Q: What does HSE06@PBE give for WMo3Te8 (space group Pmm2, No. 25) (+1% [100] uniaxial strain)?
A: The calculated bandgap energy is 1.10 eV.

Q: What does r2SCAN give for potassium cobalt fluoride (KCoF3) (space group P4/mmm, No. 123)?
A: The mean atomic volume is 13.1 A^3/atom.
Experiment gives KCoF3 (Pm-3m) a volume of 13.49 Å³/atom (diffraction).

Task: estimate the LDA+SOC result for ZrRu3C (space group Pm-3m, No. 221) (strained +4.5% in shear between [001] and [110]).
Answer: density of states within about 0.2 eV of the Fermi energy 0.323 states/eV per atom

Q: What does PBE give for Mo3Ir (space group Pm-3n, No. 223) (+2.4% biaxial strain parallel to (001), zero out-of-plane strain)?
A: The density of states within about 0.2 eV of the Fermi energy is 1.262 states/eV per atom.

Task: estimate the LDA result for MoAl3 (space group I4/mmm, No. 139).
Answer: mean atomic volume 14.6 A^3/atom
As measured, MoAl3 (Cm) has a volume of 15.11 Å³/atom (diffraction).

Q: What does PBE give for Cu2GaAlO4 (space group P-3m1)?
A: The density is 5.510 g/cm3, the mean nearest-neighbour distance is 1.902 Å, the lattice parameter along the a axis is 2.951 Å, the c lattice constant is 11.50 Å and the average Ga-site bond length (6 nearest neighbors) is 1.998 Å.

Task: estimate the MACE-MPA-0 (machine-learned potential) result for Mg3HgO4 (space group Cm, No. 8) (remark: without LO-TO splitting).
Answer: maximum zone-center phonon frequency (no LO-TO splitting) 574 cm^-1

Q: What does PBE give for LaIn3 (space group Pm-3m, No. 221)?
A: The Hill-averaged Poisson ratio is 0.264, the longitudinal wave velocity of the polycrystalline aggregate is 3.464 km/s, the S-wave velocity of the polycrystalline material is 1.962 km/s and the ΘD (elastic) is 215.0 K.
When it is measured, the Debye temperature is 168.5 K (calorimetric, from lattice specific heat above 20 K).

Q: What does PBEsol give for BaSrHfSnO6 (space group F-43m, No. 216) (ε = +1.5% along [110], all other strain components zero)?
A: The mean nearest-neighbour distance is 2.228 Å, the shortest O–neighbor distance in the first coordination shell is 2.052 Å and the d_max from O to its first coordination shell is 2.072 Å.

Q: What does SevenNet-l3i5 (machine-learned potential) give for EuAgO2 (space group R-3m, No. 166)?
A: The K0 is 91 GPa.

Q: What does WC give for NaCl-type yttrium monosulfide?
A: The density of states within about 0.2 eV of the Fermi energy is 0.465 states/eV per atom and the average Fermi velocity is 8.595 10⁵ m/s.

Q: What does MS2 give for SiGeO4 (space group Cmmm, No. 65) (remark: doubtful: it includes the strain energy of another functional's geometry)?
A: The heat of formation is -2.15 eV atom⁻¹.

Task: estimate the PBE result for Ge15Si (space group P3m1, No. 156).
Answer: mean atomic volume 23.7 A^3/atom

Task: estimate the PBEsol result for CuScZr2 (space group Pmm2, No. 25) (pressure: 6 GPa).
Answer: density of states within about 0.2 eV of the Fermi energy 1.304 states/eV per atom

Task: estimate the PBE result for MgZn4S5 (space group R3m, No. 160) (ε_biax = -1.5% in the (0001) plane).
Answer: static dielectric constant 8.6

Q: What does SevenNet-0 (machine-learned potential) give for Zr3GeO8 (space group R-3m, No. 166)?
A: The c44 is 143.4 GPa, the Hill-averaged Poisson ratio is 0.332, the longitudinal wave velocity of the polycrystalline aggregate is 7.262 km/s, the S-wave velocity of the polycrystalline material is 3.645 km/s and the ΘD (elastic) is 548.5 K.